Calculated properties

PbTaSe₂ (space group #187) / rev-vdW-DF2 / enthalpy of formation -0.7 eV/atom
SmPO4 (space group P21/c) / r2SCAN0 / enthalpy of formation -3.4 eV/atom [measured: formation enthalpy = -1966 kJ/mol (monazite, powder, 298.15 K, high temperature drop solution calorimetry)]
L12-ordered Fe₃Pt / DFT-r2SCAN / enthalpy of formation -0.2 eV/atom
AlB2-type HoB₂ / revPBE / enthalpy of formation -0.6 eV/atom
chalcopyrite CuAlS2 (space group I-42d) / SCAN / enthalpy of formation -1.0 eV/atom
Zn₃P₂S₈ (space group #118) / LAK / enthalpy of formation -0.6 eV/atom
CsGdCdSe₃ (space group #63) / AM05 / enthalpy of formation -1.4 eV/atom
wurtzite-stannite Li₂CdGeS₄ / DFT-r2SCAN / enthalpy of formation -1.0 eV/atom
corundum-type V2O3 (space group R-3c) / BEEF-vdW, with its ensemble's spread / enthalpy of formation -2.3 eV/atom [measured: formation enthalpy = -1219.6 kJ/mol (rhombohedral, 298 K)]
tetragonal BaO₂ (space group #139) / r2SCANh / enthalpy of formation -2.1 eV/atom [measured: formation enthalpy = -634.3 kJ/mol (single crystal, 298 K)]
RbTbSe₂ (space group #166) / PBE0 / enthalpy of formation -2.0 eV/atom
KAg₁₁V₄O₁₆ (space group #61) / r2SCAN+D3 / enthalpy of formation -1.3 eV/atom